First-principles data

| Compound | Space group | System | experiment | Theory | Calculated band gap [eV] |
|---|---|---|---|---|---|
| CdAlPSe | R3m | - | - | DFT-r2SCAN | 1.96 |
| barium nickel arsenide (BaNi2As2) | P-3m1 | - | BaNi2As2 (I4/mmm): band gap = 0 eV (metallic, no gap) | PBEsol+DMFT | 0.00 |
| calcium mercury zinc sulfide (Ca2HgZnS4) | R3m | - | - | LAK | 1.62 |
| B19 AuCd | - | - | - | HSE12 | 0.00 |
| titanium selenide (Ti3Se2) | I4/mmm | - | - | DFT (LDA) | 0.00 |
| 2H-S2W | P6_3/mmc | (0001) in-plane biaxial strain of -1% | unstrained S2W (P63/mmc): band gap = 1.38 eV | DD-r²SCANH | 1.54 |
| aluminum bismuth oxide (AlBiO4) | Cmmm | - | - | LAK | 0.34 |
| B3N2P | Imm2 | - | - | GW (G0W0@HSE06) | 1.95 |
| indium vanadium oxide (InVO2) | R-3m | sheared by +4.5% between the [0001] and [1-100] axes | - | DFT-HSE06 | 0.00 |
| indium telluride (In3Te4) | R-3m | under uniaxial strain of -1.5% in the [1-100] direction | - | HSE06+D3(BJ) | 0.00 |
| ZrMoSe2Te2 | P-6m2 | - | - | DFT-HSE06 | 0.00 |
| CaGeRh3Si | P-6m2 | - | - | N12 | 0.00 |